DFT results

Within rev-vdW-DF2, Sn5SSe8Te in P3m1 is found to have a volume of 26 Å³/atom.
Within r2SCAN, Sn6SSeTe4 in Cm, no. 8 (remark: doubtful: it relaxed to a cell whose proportions differ from the given one's by over 8%) is found to have a volume of 38 Å³/atom.
Within AM05, Pb3SeTe2 in Immm, no. 71 is found to have a volume of 33 Å³/atom.
MgZnSSe in R3m was studied in LDA, where its volume equals 22 Å³/atom.
Ti2NiF9 in P-3m1, no. 164 was studied in r2SCAN (remark: doubtful), where its volume equals 14 Å³/atom.
Within PBEsol, IrCu2Te6 in P-31m is found to have a volume of 23 Å³/atom.
Within r2SCAN, hexagonal close-packed magnesium is found to have a volume of 22 Å³/atom. Measurements on it find a volume of 23.79 Å³/atom (diffraction).
Within PBEsol, UNiC2 in P4/nmm, no. 129 is found to have a volume of 11 Å³/atom.
Pt3Co5Pd2 in P3m1 was studied in r2SCAN, where its volume equals 13 Å³/atom.
Within PBEsol, Al3GaO4 in C2 (-2% biaxial strain in the (001) plane) is found to have a volume of 12 Å³/atom.
ordered Cu2CdGeSe0.5S0.5Te3 in Cm, no. 8 (+1.5% biaxial strain in the (001) plane) was studied in PBEsol, where its volume equals 26 Å³/atom.
Within EAM (force field), Ti3MoPd2 in P-3m1, no. 164 (at 8 GPa) is found to have a volume of 16 Å³/atom.
chromium diarsenide in Pnnm, no. 58 was studied in OFR2 (remark: not the ground state; doubtful), where its volume equals 17 Å³/atom.
Within PET-OMat-S (machine-learned potential), FeCo3Ni4 in Immm, no. 71 is found to have a volume of 11 Å³/atom.
Within PBEsol, CaZnOS in Cmc21 is found to have a volume of 17 Å³/atom.
Cs2PdF6 in Fm-3m, no. 225 was studied in vdW-DF, where its volume equals 21 Å³/atom. Experiment gives Cs2PdF6 (Fm-3m) a volume of 20.25 Å³/atom (diffraction).